First-principles data

A neutral Pu-on-Rh antisite in PuRh3 (Pm-3m) (32-atom cell, Pu-rich) was studied in r2SCAN (remark: doubtful: it includes the strain energy of another functional's geometry), where its formation energy E$_{f}$ equals -17.98 eV.
Within LDA, vanadium incorporated on the Ta sublattice (site 2 of 2) in triclinic W$_{3}$Ta$_{2}$S$_{8}$Se$_{2}$ (No. 1) (1 in 4) (remark: doubtful: it includes the strain energy of another functional's geometry) is found to have an energy of substitution of 0.52 eV.
Within r2SCAN+D4, Te substituting for S (site 1 of 3) in Ag3AsS4 (Pmn21) (1 in 16) is found to have a calculated largest energy gap near the Fermi level of 0.712 eV and a calculated energy separation between the highest filled and lowest empty states of 0.712 eV.
M'-type yttrium tantalate was studied in r2SCAN, where its formation energy per atom equals -3.60 eV/atom. As measured, it has a formation enthalpy of -2067 kJ/mol, or -3.571 eV/atom (M' monoclinic, powder, 298 K, oxide melt solution calorimetry with literature oxide enthalpies).
Within HSE06, Cl$_{S}$ in monoclinic CuBSSe (No. 9) (1 in 10) is found to have a calculated largest energy gap near the Fermi level of 1.077 eV, a calculated energy separation between the highest filled and lowest empty states of 1.031 eV, a net μ$_{spin}$ per cell of 1 Bohr magnetons and a largest on-site spin moment of 0.238 Bohr magnetons.
As$_{Ti}$ in L12 Rh$_{3}$Ti (1 in 8) was studied in r2SCAN, where its energy of substitution equals 2.00 eV.
Pd$_{Pt}$ (site 3 of 4) in tetragonal Zn$_{2}$Pt$_{9}$Hf (No. 123) (1 in 18) was studied in PBEsol, where its energy of substitution equals 0.05 eV.
Within r2SCAN, rhombohedral CrCaF$_{6}$ (No. 148) is found to have an a-axis length of 5.279 Å and a lattice parameter c of 14.23 Å. When it is measured, a = 5.336, c = 14.153 Å (diffraction).